First-principles data

Pb2CdS3 in Immm was studied in DFT (PBEsol) (remark: doubtful), where its average high-frequency dielectric constant equals 14.46 and its isotropically averaged refractive index n(λ → ∞) equals 3.803.
Ba$_2$Ta$_2$O$_7$ in Cmcm, #63 (at p = 20 GPa) was studied in EV93, where its average high-frequency dielectric constant equals 4.774 and its isotropically averaged refractive index n(λ → ∞) equals 2.185.
BaIBr in Pnma, #62 was studied in DFT (r2SCAN), where its average high-frequency dielectric constant equals 3.788 and its isotropically averaged refractive index n(λ → ∞) equals 1.946.
BiSbF6 in Amm2 was studied in DFT (PBEsol), where its average high-frequency dielectric constant equals 3.653 and its isotropically averaged refractive index n(λ → ∞) equals 1.911.
Within DFT (PBEsol), NaScH$_4$ in Cmcm, #63 (remark: doubtful) is found to have an average high-frequency dielectric constant of 5.113 and an isotropically averaged refractive index n(λ → ∞) of 2.261.
Within DFT (PBEsol), SrTa2O6 in P-31m is found to have an average high-frequency dielectric constant of 4.077, an isotropically averaged refractive index n(λ → ∞) of 2.019 and an extraordinary minus ordinary refractive index of -0.332.
Cs$_4$Ba$_3$SrBi$_4$ in I-42m, #121 was studied in DFT (PBEsol) (remark: doubtful), where its average high-frequency dielectric constant equals 7.355 and its isotropically averaged refractive index n(λ → ∞) equals 2.712.
In experiments on ZnIn2Se4 (I-4), the electronic permittivity is 6.84 (film, nanostructure, transmittance and reflectance). defect stannite ZnIn2Se4 in I-42m was studied in r2SCAN+D3(BJ)-ATM, where its average high-frequency dielectric constant equals 6.815 and its isotropically averaged refractive index n(λ → ∞) equals 2.611.
Within DFT (PBEsol), Mg$_2$AgInSe$_4$ in I-42m, #121 ((100) in-plane biaxial strain of -0.75%) (remark: doubtful) is found to have an average high-frequency dielectric constant of 6.708 and an isotropically averaged refractive index n(λ → ∞) of 2.590.
Experiment gives unstrained Bi2Se3 (phase not stated) an electronic permittivity of 29 (in the basal plane, 15 K, infrared reflectance). Bi$_2$Se$_3$ in R-3c, #167 (keeping the Bi$_2$S$_3$ lattice) was studied in DFT (PBEsol) (remark: doubtful), where its average high-frequency dielectric constant equals 19.50 and its isotropically averaged refractive index n(λ → ∞) equals 4.416.
CuCNS in P63mc (+5.4% shear strain between [0001] and [1-100]) was studied in AM05, where its average high-frequency dielectric constant equals 4.785 and its isotropically averaged refractive index n(λ → ∞) equals 2.188.
KAsF$_4$ in C2, #5 was studied in DFT (LDA), where its average high-frequency dielectric constant equals 2.236 and its isotropically averaged refractive index n(λ → ∞) equals 1.495.
Within DFT (PBEsol), GaAgFr2F6 in Fm-3m, no. 225 is found to have an average high-frequency dielectric constant of 2.877, an isotropically averaged refractive index n(λ → ∞) of 1.696 and an extraordinary minus ordinary refractive index of 0.000.
Within DFT (PBEsol), MgGa$_2$SeS$_2$Te in P1, #1 is found to have an average high-frequency dielectric constant of 6.791 and an isotropically averaged refractive index n(λ → ∞) of 2.606.
Experimentally, TiO2 (I41/amd) has an electronic permittivity of 6.25 (anatase, at 600 nm), a refractive index of 2.5 (anatase, visible light, approximate average value) and a size of the birefringence of 0.073 (anatase, at 589 nm, uniaxial negative). anatase TiO$_2$ was studied in DFT (r2SCAN), where its average high-frequency dielectric constant equals 6.014, its isotropically averaged refractive index n(λ → ∞) equals 2.452 and its extraordinary minus ordinary refractive index equals -0.090.
antifluorite Mg$_2$C ((110) in-plane biaxial strain of +2.25%) was studied in AK13, where its average high-frequency dielectric constant equals 8.217 and its isotropically averaged refractive index n(λ → ∞) equals 2.867.
ordered Zn$_{0.5}$Cd$_{0.5}$Br$_2$ in P222$_1$, #17 was studied in r2SCAN+D3(BJ)-ATM, where its average high-frequency dielectric constant equals 3.281 and its isotropically averaged refractive index n(λ → ∞) equals 1.811.
Within DFT (r2SCAN), ordered MgTe$_{0.5}$Se$_{0.5}$ in P4/mmm, #123 is found to have an average high-frequency dielectric constant of 6.629 and an isotropically averaged refractive index n(λ → ∞) of 2.575.
Within DFT (PBEsol), Cs$_2$K$_3$ClI$_4$ in Immm, #71 is found to have an average high-frequency dielectric constant of 2.828 and an isotropically averaged refractive index n(λ → ∞) of 1.682.
When unstrained SiO2 (amorphous) is measured, the electronic permittivity is 2.15 (high-frequency dielectric constant). When unstrained SiO2 (quartz, P3121) is measured, the refractive index is 1.553 (at 589.3 nm, 293 K). Within r2SCAN+D4, SiO$_2$ in P2$_1$/c, #14 ((100) in-plane biaxial strain of -1.5%) is found to have an average high-frequency dielectric constant of 2.201 and an isotropically averaged refractive index n(λ → ∞) of 1.483.
Within DFT (PBEsol), cubic Cs2AgInCl6 (remark: doubtful) is found to have an average high-frequency dielectric constant of 3.985 and an isotropically averaged refractive index n(λ → ∞) of 1.996.
Within DFT (PBEsol), ordered ZnS$_{0.2}$Te$_{0.8}$ in I-4, #82 (remark: doubtful) is found to have an average high-frequency dielectric constant of 8.616 and an isotropically averaged refractive index n(λ → ∞) of 2.935.
Within r2SCAN+D3(BJ), Fr$_2$Cs$_2$CuBr$_3$ in Cmmm, #65 is found to have an average high-frequency dielectric constant of 2.966 and an isotropically averaged refractive index n(λ → ∞) of 1.722.
MgCdZnMoO$_6$ in R3, #146 was studied in EV93, where its average high-frequency dielectric constant equals 5.380, its isotropically averaged refractive index n(λ → ∞) equals 2.319 and its extraordinary minus ordinary refractive index equals -0.044.
In the lab, Sn3PO4F3 (R3) shows a size of the birefringence of 0.027 (at 546 nm, polarizing microscope with Berek compensator). Within EV93, Sn$_3$PO$_4$F$_3$ in R3, #146 is found to have an average high-frequency dielectric constant of 3.402, an isotropically averaged refractive index n(λ → ∞) of 1.845 and an extraordinary minus ordinary refractive index of -0.005.
When unstrained AgAlSe2 (chalcopyrite, I-42d) is measured, the refractive index is 2.47. chalcopyrite AgAlSe2 in I-42d (+2% uniaxial strain along [001]) was studied in DFT (PBEsol) (remark: doubtful), where its average high-frequency dielectric constant equals 7.415 and its isotropically averaged refractive index n(λ → ∞) equals 2.723.
BaSrGa4O8 in F-43m was studied in DFT (PBEsol), where its average high-frequency dielectric constant equals 4.386, its isotropically averaged refractive index n(λ → ∞) equals 2.094 and its extraordinary minus ordinary refractive index equals 0.000.
Within r2SCAN+D3(BJ), CuAlGaS$_3$Br in Cm, #8 (+1.5% [001]/[010] shear strain) is found to have an average high-frequency dielectric constant of 5.379 and an isotropically averaged refractive index n(λ → ∞) of 2.319.
Within AM05, K$_2$Ba$_2$BiSb in P-4m2, #115 (superlattice, 1/1 stacking) (remark: doubtful) is found to have an average high-frequency dielectric constant of 6.469 and an isotropically averaged refractive index n(λ → ∞) of 2.543.
Within AK13, Ca$_4$PTe$_2$Cl in I4/mmm, #139 is found to have an average high-frequency dielectric constant of 4.772, an isotropically averaged refractive index n(λ → ∞) of 2.185 and an extraordinary minus ordinary refractive index of -0.025.
Within DFT (PBEsol), Sr$_2$As$_2$O$_2$Te$_3$ in C2/m, #12 (remark: doubtful) is found to have an average high-frequency dielectric constant of 19.25 and an isotropically averaged refractive index n(λ → ∞) of 4.387.
Within DFT (PBEsol), KP$_3$ in I4/mcm, #140 (remark: doubtful) is found to have an average high-frequency dielectric constant of 6.799 and an isotropically averaged refractive index n(λ → ∞) of 2.608.